W7Mo (P-4m2, No. 115), uniaxially strained by +1.5% along [110] | DFT (r2SCAN) | unit cell dimension a: 5.081 Å | lattice constant c: 5.036 Å | theoretical density: 17.67 g/cm³ | mean nearest-neighbour distance: 2.602 Å | smallest first-neighbour distance of tungsten: 2.518 Å | longest W bond length in the first coordination shell: 3.130 Å
Na3Ni2F7 (I4/mmm) | PBE+U | ΔHf: -2.63 eV per atom
BeY3PS4 (P-43m, No. 215), -4.5% biaxial strain in (001), no Poisson relaxation | PET-MAD-S 1.6 (machine-learned potential) | strain-induced change in total energy: 53.60 meV atom⁻¹ | mean biaxial stress (tension positive): -9.259 GPa
chalcopyrite ZnSnP2 (I-42d, No. 122), +2.4% isotropic strain within the (100) plane | PET-OMAD-S+D3(BJ) (machine-learned potential) | strain-induced change in total energy: 7.115 meV atom⁻¹ | mean biaxial stress (tension positive): 2.153 GPa
RuCoNi2Si8 (R-3m, No. 166) | MACE-MPA-0 (machine-learned potential) | lowest optical phonon frequency at Γ (imaginary shown as negative): 65.57 cm^-1
InGa3Te4 (P3m1, No. 156) | r2SCAN+D3(BJ) | theoretical density: 5.473 g/cm³ | mean nearest-neighbour distance: 2.614 Å | unit cell dimension a: 4.128 Å | lattice constant c: 17.16 Å | average of the 3 shortest interatomic distances from the Te site: 2.713 Å
NaAg2SbS4 (I-42m), at 4 GPa | DFT (PBE) | calculated direct gap Eg,dir: 0.760 eV
RbBe2BO3F2 (R32, No. 155) | DFT (PBE) | effective mass of electrons: 0.56 m_e
Cu3Sn (P63/mmc) | DFT (r2SCAN) | mean density of states in a window of roughly ±0.2 eV centred on EF: 0.257 states/eV per atom
FeNi (R-3m, No. 166) | EAM (force field) | mean atomic volume: 11.2 Å^3/atom; vs measured: FeNi (P4/mmm): volume = 11.49 Å³/atom (diffraction)
Ca3La3Sn2 (Pmmm, No. 47), -3% isotropic strain within the (001) plane | SCAN | mean density of states in a window of roughly ±0.2 eV centred on EF: 0.893 states/eV per atom
AlSbO4 (P3121) | PBE+D3 | mean atomic volume: 14.7 Å^3/atom
polar orthorhombic ZrO2, -1% isotropic strain within the (001) plane | DFT (PBEsol) | hole effective mass (harmonic mean over directions): 2.031 m_e | strain-induced change in total energy: 3.143 meV atom⁻¹ | mean biaxial stress (tension positive): -4.515 GPa
PbTe (P63/mmc), -4.5% biaxial strain in the (0001) plane | DFT (PBE) | mean atomic volume: 34.1 Å^3/atom; vs measured: unstrained PbTe (Fm-3m): volume = 33.60 Å³/atom (diffraction)
CSi9 (I-4m2) | DFT (PBE) (remark: doubtful) | mean density of states in a window of roughly ±0.2 eV centred on EF: 0.041 states/eV per atom
Ge3Si3N8 (C2, No. 5), uniaxially strained by +0.8% along [001] | DFT (PBEsol) | mean atomic volume: 10.5 Å^3/atom